When a Li-on-Cu substitution (LiCu) in stannite copper zinc tin selenide (substitution level 1/10) is calculated with DFT-LDA (remark: doubtful: it includes the strain energy of another functional's geometry), the substitutional energy is -1.7 eV.
We ran r2SCAN+D3(BJ)-ATM on a neutral Zn-site vacancy (VZn) in MgZn4 in C2/m, monoclinic (30-atom supercell, Zn-rich conditions) (remark: doubtful) and found that its formation energy is 0.5 eV.
When the (010) surface plane of YbBr2 (ytterbium dibromide) in Pnnm, orthorhombic (film thickness 13.5 Å) is calculated with DFT (PBEsol) (remark: 4f levels left out), the electron affinity (EA) is 2.9 eV.
We ran DFT (PBEsol) on a neutral Ru-on-Ta antisite (RuTa) in TaRuRh2 in P4/mmm, tetragonal (supercell size: 32 atoms, reference: pure elements) and found that its formation energy is 2.4 eV.
We ran HSE06 hybrid DFT on the (11-20) surface plane of CaScSe2 in R-3m, rhombohedral (film thickness 3.9 Å) and found that its WF is 2.6 eV.
We ran r2SCAN meta-GGA on Cu2MnSiS4 in Pmn21 and found that its highest spin moment of any atom is 4.320 μ_B. Experiment gives Cu2MnSiS4 (Pmn21) an ordered moment of 4.1 μB (for Mn, give or take 0.1, at 2 K, by neutron diffraction, on a powder).
We ran HSEsol+SOC on the (100) surface of ScBiO3 in P21/c (13.0 Å film) and found that its theoretical bandgap is 3.9 eV.
We ran HSE12 on a neutral C interstitial (C(i)) in V2MoFe in P4/mmm, tetragonal (cell size N_atoms = 32) (remark: doubtful: the average over energy may be far from the value at the Fermi level itself, and can even change the other way) and found that its average DOS within approximately ±0.4 eV of the Fermi level is 0.272 states/eV per atom.
We ran r2SCAN+D3(BJ)-ATM on a P-on-C substitution (P(C)) (site 3 of 3) in Ti3V3C5N in P4/mmm, tetragonal (substitution level 1/20) (remark: doubtful: it includes the strain energy of another functional's geometry) and found that its substitutional energy is 1.7 eV.
We ran HSE06 hybrid DFT on a neutral Cu-site vacancy (VCu) (next to 12 Cu) in Cu7Zn in Fm-3m, cubic (32-atom supercell, Cu-rich conditions) (remark: doubtful: it includes the strain energy of another functional's geometry) and found that its formation energy is 0.9 eV.
We ran r2SCAN meta-GGA on a neutral He interstitial (He(i)) in Mg2CuAs2O8 in P-1, triclinic (cell size N_atoms = 26) and found that its maximum change in position of a host atom is 0.151 Å.
We ran r2SCAN meta-GGA on V4GaC2 in Cmcm, orthorhombic and found that its cell length a is 3.044 Å, its b is 9.899 Å and its c-axis length is 10.40 Å.